Simulation summary

Cu₂SrO₃ (space group Cmmm, no. 65), P_O (6-fold site), 1 out of 18; DFT-PBEsol; mean density of states in a window of roughly ±0.4 eV centred on EF: 0.323 states/eV per atom
AcLaS4, (010) film, about 8 Å thick (on the ordered crystal's own axes), with Sc for the outermost Ac; hybrid DFT (HSE06); E_vac − E_CBM: 3.27 eV
Co₄HfAs₂ (space group P4₂/mnm, no. 136); DFT (r2SCAN) (remark: doubtful); B0: 178 GPa
Ru₂Mo₃Nb₄(0001) slab (space group P3̄m1, no. 164), d_slab = 8.2 Å; DFT (r2SCAN); surface energy γ: 3.47 J m-2
Au₂La (space group Imma, no. 74); hybrid DFT (HSE06); computed band-gap energy: 0.00 eV
Ga₃AlY₄O₁₂ (space group P1̄, no. 2); MACE-MPA-0+D3(BJ) (machine-learned potential); speed of sound (shear waves, polycrystal): 3.958 km/s; Debye temperature from elastic wave velocities: 591.8 K
Ga₂Pd₉Ta (space group P4/mmm, no. 123), Pd_Ta⁰, 48-atom supercell, referenced to the pure elements; DFT-PBEsol; formation enthalpy: 2.69 eV
Bi4Sb2Se3Te6 (space group P3m1), neutral Bi-on-Sb antisite (next to 3 Se and 3 Te), 60-atom cell; HSE06+D3(BJ); computed widest band gap in the vicinity of the Fermi level: 0.656 eV; computed HOMO-LUMO energy gap ΔEHL: 0.656 eV
Rh₃Fe₂Cr(010) slab (space group Cmmm, no. 65), d_slab = 16.8 Å; DFT-PBEsol (remark: doubtful); magnetization M: 0.73 μB per atom
In₂Zr₉Mg (space group P4/mmm, no. 123), Ca_Mg, 1 out of 4; HSEsol; mean density of states in a window of roughly ±0.4 eV centred on EF: 0.777 states/eV per atom
AlAu₂La₂ (space group P4/mbm, no. 127), Vac_La⁰, 30-atom simulation cell; r²SCAN+SOC; mean density of states in a window of roughly ±0.4 eV centred on EF: 0.688 states/eV per atom
PdRhAs, (101̄0)-oriented slab, thickness: approx. 11 Å, indexing: ordered cell; PBEsol+DMFT; largest long-lived d-shell local moment in the paramagnetic state: 0.046 μB; max. d-shell μ_inst: 1.183 μB; quasiparticle mass enhancement factor m*/mb: 1.087
Au₂Pd(101̄1) slab (space group R3̄m, no. 166), d_slab = 6.1 Å; DFT (r2SCAN); workfunction: 5.05 eV
AgFe₂S₃ (space group Cmce, no. 64); mBEEF (remark: doubtful: it includes the strain energy of another functional's geometry); formation energy from the elements: -0.17 eV per atom
stannite-type ZnCu₂GeTe₄, Nb_Ge, 1 out of 5; hybrid DFT (HSE06) (remark: doubtful); computed widest band gap in the vicinity of the Fermi level: 0.819 eV; computed HOMO-LUMO energy gap ΔEHL: 0.819 eV
Zr₈C₃N₂(110) slab (space group C2/m, no. 12), d_slab = 11.1 Å; hybrid DFT (HSE06); mean density of states in a window of roughly ±0.2 eV centred on EF: 0.478 states/eV per atom
C-type Lu₂Si₂O₇, Sn_Si, 1 out of 6; LC-ωPBE; computed widest band gap in the vicinity of the Fermi level: 11.63 eV; computed HOMO-LUMO energy gap ΔEHL: 11.63 eV [measured: undoped Lu2Si2O7 (C2/m): optical gap = 7.15 eV (10 K, exciton peak in synchrotron VUV luminescence excitation)]
TaH₂, (111)-oriented slab, roughly 10 angstroms thick; HSE12; computed band-gap energy: 0.00 eV
CoRh₅Mo₂ (space group Amm2, no. 38), Vac_Mo⁰ (site 2 of 2), 32-atom simulation cell; optPBE-vdW; mean density of states in a window of roughly ±0.4 eV centred on EF: 0.955 states/eV per atom; spin polarisation in the vicinity of the Fermi level: -1.55 %; total spin magnetic moment of the cell: 1.636 μB; largest atomic spin magnetic moment: 0.605 μB
MgSrBaAs₂ (space group Cmc2₁, no. 36); r²SCAN+SOC; electron band mass: 0.36 m₀
Zn₃Cd₂S₂Se₃(100) slab (space group Imm2, no. 44), d_slab = 8.0 Å; HISS; computed lowest direct band-gap energy E_dir: 2.977 eV
Y3Zn4Al7 (space group P-1); DFT-PBEsol; mean density of states in a window of roughly ±0.4 eV centred on EF: 0.363 states/eV per atom
Al₂RhRu₂Ta (space group P4mm, no. 99), Rh_Ru⁰ (site 2 of 4), 48-atom simulation cell; BEEF-vdW; mean density of states in a window of roughly ±0.4 eV centred on EF: 0.576 states/eV per atom
Al₄GaInP₂As₄ (space group C2/m, no. 12); MS0 (remark: doubtful: it includes the strain energy of another functional's geometry); formation energy from the elements: -0.18 eV per atom
Mg3Sn5O8 (space group Pm), neutral Sn vacancy (site 4 of 5), 32-atom cell, from the pure elements; MACE-MPA-0+D3(BJ) (machine-learned potential); formation enthalpy: 1.40 eV
ordered PdSe₁.₂₅S₀.₇₅ (space group R3, no. 146); TPSS (remark: doubtful: it includes the strain energy of another functional's geometry); formation energy from the elements: -0.16 eV per atom
TiZrHf₂N₂ (space group Amm2, no. 38), Hf_Zr⁰, 24-atom simulation cell; DFT (r2SCAN); mean density of states in a window of roughly ±0.4 eV centred on EF: 0.426 states/eV per atom
Mo₄W₃Ta₂ (space group P3̄m1, no. 164); SG4 (remark: doubtful); mean density of states in a window of roughly ±0.2 eV centred on EF: 0.364 states/eV per atom
YCu4Al2 (space group I4/mmm); hybrid DFT (HSE06); mean density of states in a window of roughly ±0.2 eV centred on EF: 0.312 states/eV per atom
AlAg₃(112̄0) slab (space group P6̄m2, no. 187), d_slab = 4.3 Å; DFT (r2SCAN); mean nearest-neighbor separation: 2.696 Å; separation of the film's two opposite outermost atomic planes: 2.871 Å; separation of the closest pair of atoms: 2.648 Å
La2Ni3IrGe4 (space group P4mm), neutral Ni vacancy (4-fold site), 30-atom cell; hybrid DFT (HSE06); mean density of states in a window of roughly ±0.4 eV centred on EF: 0.445 states/eV per atom
Ni₂IrSb₆(101̄1) slab (space group P3̄1m, no. 162), d_slab = 11.3 Å; optPBE-vdW; workfunction: 4.74 eV